With PBEsol, we obtain for ordered MgIn₀.₅Ga₀.₅ (F222, orthorhombic) (remark: doubtful: the cell and its end members may not have kept one structure) an energy of mixing from In3Ga and Mg3Ga in the I4/mmm structure of -62.80 meV/atom.
With r²SCAN, we obtain for Cr₅TlS₈ (C2/m, monoclinic) (remark: not the ground state) a lattice constant a of 18.00 Å, a lattice constant b of 3.485 Å and a lattice constant c of 8.723 Å. Experiment gives it a = 17.767, b = 3.431, c = 8.594 Å (on the paper's own axes).
With HSE06, we obtain for Ge_C (next to 1 Si, 2 Ti and 1 W) in Ti₂WSiC₄ (Pm, monoclinic) (substitution level 1/16) a density of states within about 0.4 eV of the Fermi level of 0.216 states/eV per atom.
Calculations on SnNaF₂Cl (010) (P2₁/m, monoclinic) (9.9 Å thick) with HSE06 yield an electron affinity of 1.5 eV.
Calculations on Ir₄Fe₄Cr (I4/mmm, tetragonal) with mBEEF yield a computed band gap of 0.0 eV.
With PBEsol, we obtain for Al_C (site 1 of 2) in ZnSrC₂N₄ (P2₁/m, monoclinic) (substitution level 1/8) a computed widest gap near the Fermi level of 2.346 eV and a computed gap between filled and empty levels of 0.000 eV.
With r²SCAN+SOC, we obtain for Zr₂N₂Te (11-20) (P6₃/mmc, hexagonal) (7.3 Å thick) a computed smallest direct gap of 0.858 eV.
Calculations on a two-dimensional (2D) nanosheet of MoNbS₂Se₂ (Cm, monoclinic) (1-layer-thick film) with LDA (remark: doubtful: it includes the strain energy of another functional's geometry) yield a formation energy of -0.9 eV per atom.
Calculations on Co₃CdO₄ (Pm-3m, cubic) with WC (remark: not the ground state) yield a density of states within about 0.4 eV of the Fermi level of 1.200 states/eV per atom, a spin polarisation near the Fermi level of -78.62 % and a largest spin moment on one atom of 2.543 μB.
With r²SCAN, we obtain for Al₄Ni₂Co (C2/m, monoclinic) a density of states within about 0.4 eV of the Fermi level of 0.245 states/eV per atom.
With PBEsol, we obtain for PdNi₃PtZr (R3m, rhombohedral) a bulk modulus of 219 GPa.
Calculations on CoPt3Cu3 (R3m) with EAM (force field) yield a bulk modulus of 174 GPa.
Calculations on Sc₃AsTe (P2₁/m, monoclinic) with PBEsol yield a lowest optical phonon at the zone centre (negative if imaginary) of 77.62 cm⁻¹.
With PBEsol, we obtain for BaSr2RuO5 (Imm2) a volume of 15 Å³ per atom.
With r²SCAN, we obtain for VNbLi₂S₄ (Amm2, orthorhombic) a lattice constant a of 12.74 Å, a lattice constant b of 3.312 Å, a lattice constant c of 5.734 Å, a density of 3.926 g/cm³, a mean distance to the nearest neighbour of 2.463 Å and a mean distance from Nb to its 6 nearest neighbours of 2.485 Å.
With r²SCAN, we obtain for Au₃InSbBi (001) (P2₁/m, monoclinic) (8.8 Å thick) a work function of 4.4 eV.
Calculations on the (100) surface of HgZnTe2 (Pmn21) (8.9 Å film) with LDA (remark: doubtful: it includes the strain energy of another functional's geometry) yield a surface energy of 0.3 J/m².
Calculations on MoTiHf₄Si₄ (P4/m, tetragonal) with PET-OMat-S (machine-learned potential) yield a formation energy of -0.8 eV per atom.
Calculations on N_Ge (site 2 of 4) in SnGe₅ (C222₁, orthorhombic) (substitution level 1/20) with LDA yield a substitution energy of 1.5 eV.
Calculations on the (110) surface of Pt4Ni4Ga (I4/mmm) (11.1 Å film) with PBEsol yield a magnetic moment of 0.3 μB per atom.
With r²SCAN+D4, we obtain for a two-dimensional (2D) nanosheet of InSbS (C2/m, monoclinic) (4-layer slab) an electron effective mass of 0.20 electron masses.
With PBEsol, we obtain for the (101) surface of NdCo2P2 (I4/mmm) (7.1 Å film) a density of states within about 0.2 eV of the Fermi level of 1.364 states/eV per atom, a spin polarisation near the Fermi level of 64.60 % and a largest spin moment on one atom of 3.234 μB.
Calculations on Ni₄CaGe₆ (001) (I-42m, tetragonal) (13.1 Å thick) with r²SCAN+rVV10 yield a surface energy of 0.9 J/m².
With PET-OMat-S (machine-learned potential), we obtain for neutral V_In (site 2 of 2) in Ga₂In₃Sc₃N₈ (C2/m, monoclinic) (48-atom host supercell, chemical potentials taken from the elemental phases) a formation energy of 3.0 eV.
With PBEsol, we obtain for Co_B in cubic BAs (F-43m, cubic) (substitution level 1/27) (remark: doubtful) a substitution energy of 1.9 eV.
With PBEsol, we obtain for Sn₄AuSb (C2/c, monoclinic) a volume of 26 Å³ per atom.
Calculations on Pb_Ga (site 1 of 6) in Ga₆PAs₄Sb (Cm, monoclinic) (substitution level 1/18) with r²SCAN+rVV10 yield a computed widest gap near the Fermi level of 0.350 eV and a computed gap between filled and empty levels of 0.000 eV.
Calculations on Sc substituting for La in La2Zr2O7 (Fd-3m) (1 in 8) with r²SCAN+D3(BJ) (remark: doubtful: it includes the strain energy of another functional's geometry) yield a substitution energy of 0.8 eV.
With r²SCAN, we obtain for Fe_Si in Ta₂Si (I4/mcm, tetragonal) (substitution level 1/8) a lattice constant a of 6.177 Å, a lattice constant c of 5.020 Å, a mean distance from the doped site to its 10 nearest neighbours of 2.563 Å and a change in volume per atom of -0.298 %.
Calculations on PdP₂S₆ (C2, monoclinic) with HSE06+D3 yield a computed band gap of 1.4 eV.
With optB86b-vdW, we obtain for CsCl-type RuV a density of states within about 0.4 eV of the Fermi level of 1.644 states/eV per atom.
With PBEsol, we obtain for Al₃Ag₇ (P-1, triclinic) (remark: without LO-TO splitting) a highest zone-center phonon of 244 cm⁻¹.